With PBE+D3(BJ), we obtain for ordered MoS1.5Se0.5 (P3m1) (+1.5% [1-100] uniaxial strain) an average volume per atom of 18.0 Å³/atom. With GFN1-xTB (tight binding), we obtain for ordered In0.4Ga0.4Al0.2P (R3m) an average volume per atom of 23.5 Å³/atom. Calculations on SnSiGe2 (P31m) (-3% biaxial strain in the (0001) plane) with GFN1-xTB (tight binding) yield an average volume per atom of 24.7 Å³/atom. Calculations on NaInTe2 (I4/mcm) (at 2 GPa) with DFT (PBEsol) yield an average volume per atom of 27.9 Å³/atom. In experiments on NaInTe2 (I4/mcm) at ambient pressure, the volume is 31.53 Å³/atom (diffraction). With PET-OMat-S (machine-learned potential), we obtain for Al8C4S3O (R3m) an average volume per atom of 15.1 Å³/atom. With rev-vdW-DF2, we obtain for SiCO4 (Cmmm) (at 8 GPa) an average volume per atom of 7.0 Å³/atom. With vdW-DF-C09, we obtain for quartz (SiO2) (P3_221) an average volume per atom of 11.7 Å³/atom. In the lab, it shows a volume of 12.58 Å³/atom (diffraction). With r2SCAN meta-GGA, we obtain for Ga2AlSbAs2 (P3m1) an average volume per atom of 24.9 Å³/atom. With MACE-MPA-0 (machine-learned potential), we obtain for CdZn5S3Se3 (P3m1) an average volume per atom of 23.0 Å³/atom. With DFT (PBEsol), we obtain for Fe2Pd (P-6m2) (remark: doubtful) an average volume per atom of 12.7 Å³/atom. Calculations on ordered BaZr0.5Ti0.5O3 (P4/mmm) (+3% equibiaxial strain in (110)) with DFT (PBE) yield an average volume per atom of 14.7 Å³/atom. Calculations on TaVO5 (Pm) with DFT-LDA yield an average volume per atom of 11.9 Å³/atom. In experiments on TaVO5 (Pnma), the volume is 16.19 Å³/atom (diffraction).